Computed values

formula & space group & method & result & experiment \\
\hline
monoclinic Np$_2$NCl$_3$ & C2/m & r2SCAN shifted to the HSE06 gap & static index of refraction (electronic only) 2.25; high-frequency relative permittivity 5.08; refractive index n (λ = 589 nm) 2.63; long-wavelength birefringence 0.104; birefringence (λ = 589 nm) 0.568; optical absorption edge at 1 μm⁻¹ (direct transitions only) 1.92 eV & - \\
tetragonal TlAgCu$_2$F$_8$ & I422 & r2SCAN shifted to the HSE06 gap & static index of refraction (electronic only) 1.76; high-frequency relative permittivity 3.09; refractive index n (λ = 589 nm) 1.87; long-wavelength birefringence 0.033; birefringence (λ = 589 nm) 0.029; optical absorption edge at 1 μm⁻¹ (direct transitions only) 2.61 eV & - \\
γ-Fe$_2$WO$_6$ & - & r2SCAN+U shifted to the HSE06 gap & static index of refraction (electronic only) 2.42; high-frequency relative permittivity 5.87; refractive index n (λ = 589 nm) 2.58; long-wavelength birefringence 0.088; birefringence (λ = 589 nm) 0.118; Abbe's number 11 & - \\
monoclinic LiFeF$_5$ & C2/c & r2SCAN+U shifted to the HSE06 gap & static index of refraction (electronic only) 1.69; high-frequency relative permittivity 2.85; refractive index n (λ = 589 nm) 1.74; long-wavelength birefringence 0.221; birefringence (λ = 589 nm) 0.253; Abbe's number 17 & - \\
trigonal ZnS & P3m1 & r2SCAN shifted to the HSE06 gap & static index of refraction (electronic only) 2.28; high-frequency relative permittivity 5.21; refractive index n (λ = 589 nm) 2.37; long-wavelength birefringence 0.006; birefringence (λ = 589 nm) 0.006; Abbe's number 20 & ZnS (F-43m): electronic permittivity = 5.13; ZnS (wurtzite, P63mc): size of the birefringence = 0.02; ZnS (zincblende, F-43m): refractive index = 2.25 (at 10600 nm) \\
monoclinic Na$_2$PbHfCl$_8$ & P2/m & r2SCAN+rVV10 shifted to the HSE06 gap & static index of refraction (electronic only) 1.83; high-frequency relative permittivity 3.35; refractive index n (λ = 589 nm) 1.88; long-wavelength birefringence 0.096; birefringence (λ = 589 nm) 0.116; Abbe's number 23 & - \\
orthorhombic TiSn$_3$O$_8$ & Immm & r2SCAN shifted to the HSE06 gap & static index of refraction (electronic only) 2.05; high-frequency relative permittivity 4.19; refractive index n (λ = 589 nm) 2.10; long-wavelength birefringence 0.134; birefringence (λ = 589 nm) 0.142; Abbe's number 27 & - \\
monoclinic Tl$_5$BiSe$_4$ & C2/m & r2SCAN shifted to the HSE06 gap + spin-orbit coupling & static index of refraction (electronic only) 4.06; high-frequency relative permittivity 16.5; refractive index n (λ = 589 nm) 4.44; long-wavelength birefringence 0.081; birefringence (λ = 589 nm) 0.422; optical absorption edge at 1 μm⁻¹ (direct transitions only) 0.83 eV & - \\
monoclinic Li$_2$VO$_2$F & C2/m & r2SCAN+U shifted to the HSE06 gap & static index of refraction (electronic only) 1.93; high-frequency relative permittivity 3.72; refractive index n (λ = 589 nm) 2.03; long-wavelength birefringence 0.350; birefringence (λ = 589 nm) 0.533; optical absorption edge at 1 μm⁻¹ (direct transitions only) 3.03 eV & - \\
cubic CaMnF$_6$ & Fm$\bar{3}$m & r2SCAN+U shifted to the HSE06 gap & static index of refraction (electronic only) 1.47; high-frequency relative permittivity 2.17; refractive index n (λ = 589 nm) 1.49; Abbe's number 39; optical absorption edge at 1 μm⁻¹ (direct transitions only) 6.36 eV; theoretical absorption threshold measured from the band-gap energy 0.85 eV & - \\
RbBa2VF8 & P2/m & r2SCAN+U shifted to the HSE06 gap & static index of refraction (electronic only) 1.49; high-frequency relative permittivity 2.23; refractive index n (λ = 589 nm) 1.50; long-wavelength birefringence 0.035; birefringence (λ = 589 nm) 0.036; Abbe's number 82 & - \\
monoclinic SmCoB$_5$O$_{10}$ & P2$_1$/c & r2SCAN+U shifted to the HSE06 gap & static index of refraction (electronic only) 1.76; high-frequency relative permittivity 3.09; refractive index n (λ = 589 nm) 1.77; long-wavelength birefringence 0.039; birefringence (λ = 589 nm) 0.041; Abbe's number 69 & - \\